At the optB88-vdW level, cubic RbBH4 [F-43m, no. 216] shows an elastic constant C33 of 39.0 GPa, an elastic constant C44 of 5.2 GPa and an elastic constant C66 of 5.2 GPa.
According to SCAN, cubic SrTiO3 [Pm-3m] has an isotropic shear modulus of 124 GPa, an isotropic Young's modulus of 307 GPa, an isotropic Poisson's ratio of 0.237, an elastic constant C11 of 360 GPa, an elastic constant C12 of 111 GPa and an elastic constant C13 of 111 GPa. In the lab, SrTiO3 (Pm-3m) shows a shear modulus of 116.8 GPa, a Young's modulus of 267 GPa, a Poisson's ratio of 0.23, a C11 of 318 GPa (cubic, single crystal, 298 K) and a C12 of 103 GPa (cubic perovskite).
According to AM05, CeIn3 [Pm-3m] has a formation energy of -0.43 eV/atom. In the lab, it shows a formation enthalpy of -47.88 kcal/mol (AuCu3 type, 298 K, DTA).
According to HSE06, chalcopyrite LiGaTe2 [I-42d] (on the r2SCAN+rVV10 structure) has a calculated band gap of 2.50 eV. As measured, it has a band gap of 2.41 eV.